At the r²SCAN level, ZnZr in Pm-3m shows a unit cell dimension a of 3.325 Å. As measured, ZnZr (Pm-3m) has a = 3.336 Å (diffraction). According to MS-PBEl, neutral antisite Y on the Te sublattice (Y(Te)) in YAsTe in P4/nmm (48-atom cell, from the pure elements) (remark: doubtful: it includes the strain energy of another functional's geometry) has a defect formation enthalpy ΔH_f of 1.14 eV. At the PBEsol level, a neutral B self-interstitial (B(i)) in Pt5B2 in P-1 (28-atom cell) shows a density of states within about 0.4 eV of the Fermi energy of 0.343 states/eV per atom. At the vdW-DF3-opt2 level, Ba5As2 in P-1 shows a density of states within about 0.4 eV of the Fermi energy of 0.982 states/eV per atom. According to HSE06, Mo2CSi in P-6m2 has a density of states within about 0.2 eV of the Fermi energy of 0.276 states/eV per atom and an avg. Fermi velocity v_F of 5.528 10⁵ m/s. According to HSE06, a (100) slab of YCuOSe in P4/nmm (7.7 Å film) has a nearest-neighbor distance averaged over all atoms of 2.262 Å, a vertical distance between the film's topmost and bottommost nuclei of 5.911 Å and a shortest interatomic distance of 2.092 Å. At the PBEsol level, a neutral Si vacancy in ScFeSi in P4/nmm (24-atom cell) shows a density of states within about 0.4 eV of the Fermi energy of 0.907 states/eV per atom, an electron spin polarization in an energy window around E_F of -21.45 %, a total spin moment per cell of 4.38 Bohr magnetons and a largest atomic spin magnetic moment of 1.232 Bohr magnetons. At the PBEsol level, BaRh2Ge2 in I4/mmm shows a volume per atom of 20.4 Å³/atom. According to HSE06, a thin film exposing the (100) face of MgZrSb (about 11 Å thick (on the ordered crystal's own axes), with Zn for the outermost Mg) has an electron work function of 3.95 eV. At the r²SCAN level, Hf substituting for Ti (Hf(Ti)) in TiRhAs in Pnma (1 in 8) shows a unit cell dimension a of 6.391 Å, a cell length b of 3.824 Å, a unit-cell edge length c of 7.417 Å, an avg. dopant–NN distance (15 neighbors) of 2.993 Å and a change in cell volume per atom of 1.105 %. At the r2SCAN+SOC level, TiMo5Al2 in P-4m2 shows a density of states within about 0.4 eV of the Fermi energy of 0.595 states/eV per atom. At the PBEsol level, a (110) slab of La4YAu5 in P4/mmm (7.8 Å film) shows a density of states within about 0.2 eV of the Fermi energy of 0.965 states/eV per atom.